Computed values

Within AM05, scandium indium nitride (Sc2InN3) [Immm, orthorhombic] is found to have a calculated smallest direct gap of 1.589 eV.
Pb7S2SeTe4 [R3m, rhombohedral] was studied in HSE06, where its calculated smallest direct gap equals 0.926 eV.
Within MN15-L, Rb6SSeTe2 [P3, trigonal] is found to have a calculated smallest direct gap of 1.790 eV.
AsBaO8PZr [Cm, monoclinic] (-0.8% (001) biaxial strain) was studied in BLYP, where its calculated smallest direct gap equals 4.107 eV.
thallium tin fluoride (TlSnF3) [R-3, rhombohedral] was studied in r2SCAN0, where its calculated smallest direct gap equals 5.366 eV.
gold scandium telluride (AuScTe2) [I-42d, tetragonal] was studied in r2SCAN, where its calculated smallest direct gap equals 1.510 eV.
Within LDA, wolframite-type GaTaO4 [P2/c] (+2.4% biaxial strain in the (001) plane, other dimensions held) is found to have a calculated smallest direct gap of 3.459 eV.
In2SSe5Y2 [Cm, monoclinic] (-3% uniaxial deformation along [001]) was studied in LDA, where its calculated smallest direct gap equals 0.397 eV.
francium yttrium selenide (FrYSe2) [R-3m, rhombohedral] (uniaxially strained by +1.6% along [11-20], zero transverse strain) was studied in LDA, where its calculated smallest direct gap equals 1.856 eV.
In experiments on BeO (P63mc), the band gap is 10.6 eV. β-beryllium oxide was studied in PBEsol, where its calculated smallest direct gap equals 7.215 eV.
Within B1WC, copper scandium selenide (CuScSe2) [I-42d, tetragonal] is found to have a calculated smallest direct gap of 2.372 eV.
As4BeGeSiZn [I-4, tetragonal] was studied in HSE06, where its calculated smallest direct gap equals 1.828 eV.
Within B3LYP, BBrMg2N2 [C2/c, monoclinic] (at p = 4 GPa) is found to have a calculated smallest direct gap of 5.748 eV.
Within r2SCANh, Na2InYIBr5 [P1] (on the lattice of Na2InSbIBr5) is found to have a calculated smallest direct gap of 4.073 eV.
Br4GaI2MgTl [C2, monoclinic] was studied in LDA, where its calculated smallest direct gap equals 1.433 eV.
Cs3TaO2S2 [Imm2] was studied in r2SCAN, where its calculated smallest direct gap equals 3.525 eV.
As measured, unstrained TiO2 (anatase, I41/amd) has a smallest direct gap of 3.5 eV. TiO2 [Pmn21] (on the lattice of HfO2) was studied in MS1 (remark: doubtful), where its calculated smallest direct gap equals 2.491 eV.
BaLaZnNbO6 [P1] was studied in LDA, where its calculated smallest direct gap equals 3.113 eV.
Ga2AlP3 [I-4m2] (at 3 GPa) was studied in M08-HX, where its calculated smallest direct gap equals 4.516 eV.
Within r2SCAN, AsRuSe [P21/c, monoclinic] is found to have a calculated smallest direct gap of 1.057 eV.
Within HSE06+D3, gallium lead bromide (Ga2PbBr6) [R3, rhombohedral] (-4.5% biaxial strain in (0001), no Poisson relaxation) is found to have a calculated smallest direct gap of 3.635 eV, an energy relative to the unstrained cell of 12.10 meV/atom and a mean in-plane stress, positive in tension of -1.294 GPa.
Within r2SCAN0+SOC, Ge2N2O [Cmc21, orthorhombic] is found to have a calculated smallest direct gap of 5.798 eV.
Within mBEEF, gallium niobate (GaNbO4) [I-4, tetragonal] (fixed GaVO4 cell) is found to have a calculated smallest direct gap of 5.372 eV.
Within B3PW91, strontium cadmium oxide (Sr2CdO3) [I4/mmm, tetragonal] (at p = 8 GPa) is found to have a calculated smallest direct gap of 3.850 eV.
intermetallic LiTaIrAl [F-43m, cubic] (+4.5% (001) biaxial strain) was studied in HSE06, where its calculated smallest direct gap equals 1.656 eV.
Within LC-ωPBE, GeSi6Sn [Pm, monoclinic] (applied [100]–[001] shear of +1.5%) is found to have a calculated smallest direct gap of 4.895 eV.
BeCN2 [I-4m2, tetragonal] (+3% (001) biaxial strain) was studied in PBEsol, where its calculated smallest direct gap equals 4.148 eV.
Zr2TiSSe5 [Cm] was studied in HSE06+D3(BJ), where its calculated smallest direct gap equals 0.764 eV.
Cl4Cs2F2Ge [I4/mmm, tetragonal] (at p = 3 GPa) was studied in HISS, where its calculated smallest direct gap equals 4.848 eV.
Measurements on GaAs0.6P0.4 (alloy, F-43m) find a band gap of 1.91 eV (300 K). Ga5P2As3 [C2] was studied in HSE06, where its calculated smallest direct gap equals 1.934 eV.
Be5STe4 [Imm2, orthorhombic] was studied in revPBE0, where its calculated smallest direct gap equals 3.087 eV.
Experiment gives unstrained ZnP2 (P41212) a smallest direct gap of 2.46 eV (optical spectra). alpha-ZnP2 [P43212] (+3% shear strain between [001] and [100]) was studied in HSE06, where its calculated smallest direct gap equals 2.323 eV.